First-principles data

Crystal	Space group	System	experiment	Functional	Result
double perovskite Cs2NaYF6	-	-	-	r2SCAN meta-GGA	ΔH_f -3.60 eV atom⁻¹
Zn3H2Cl4	Fdd2, #43	temperature: 300	-	Boltzmann equation in the hybrid HSE06	mean frequency-normalised phonon linewidth at 300 K from HSE06 Boltzmann transport 9.44 %
BeGaBSe4	I-4	-	-	r2SCAN+rVV10	shear modulus μ 41 GPa; Young's modulus E 102 GPa
Li63Al8N8	P3m1	-	-	r2SCAN meta-GGA	ratio of the two largest principal plasma energies (smaller/larger) 1; solar absorptivity of a planar surface 8 %; light transmittance τ_v of a layer of thickness 10 nm under daylight illumination 80 %; quasi-static Q_LSPR (−ε_1/ε_2) at 800 nm 14.67; reflectance R at λ = 800 nm 97 %; reflectance contrast between polarisations at 800 nm 1 points
Sc3GeS2	Immm, #71	-	-	r2SCAN meta-GGA	magnetic moment 0.00 μB per atom
BaMgCdBiSb	P3m1, #156	-	-	r2SCAN meta-GGA	theoretical E_g (direct) 0.58 eV
orthorhombic PdSe2	Pbca, #61	-	-	Meep, on r2SCAN with the gap of HSE06	wire-grid polarizer extinction ratio at 248 nm 27.1 dB; pass-axis transmittance of the wire grid at 248 nm 45 %
KSnS2Cl	Pnma	-	-	r2SCAN meta-GGA	theoretical VBM–CBM gap 1.82 eV
Nb5BeZn2	I4/mcm, #140	-	-	r2SCAN meta-GGA	cell volume per atom 15.9 A^3/atom
wurtzite-kesterite Ag2ZnSiS4	-	-	band gap = 3.28 eV (monoclinic, direct)	HSE06 hybrid DFT	theoretical VBM–CBM gap 2.96 eV
Au2CdP8	P21/c, #14	-	-	r2SCAN meta-GGA	cell volume per atom 19.7 A^3/atom
ScAsO3	R-3, #148	-	-	r2SCAN meta-GGA	mass per unit volume 3.65 g/cm3; energy relative to competing phases 42 meV per atom; cohesion energy 5.58 eV atom⁻¹
HgPt2O6	Pnnm, #58	-	-	r2SCAN meta-GGA	magnetic moment 0.00 μB per atom
Ta2S	P4/nmm, #129	-	Ta2S (Pbcm): volume = 17.35 Å³/atom (diffraction)	vdW-DF3-opt2	cell volume per atom 16.8 A^3/atom
CdSc2O4	Pnma, #62	-	-	r2SCAN meta-GGA	cell volume per atom 11.7 A^3/atom
tolbachite (CuCl2)	C2/m, #12	-	formation enthalpy = -220.1 kJ/mol (298 K)	r2SCAN meta-GGA	ΔH_f -0.76 eV atom⁻¹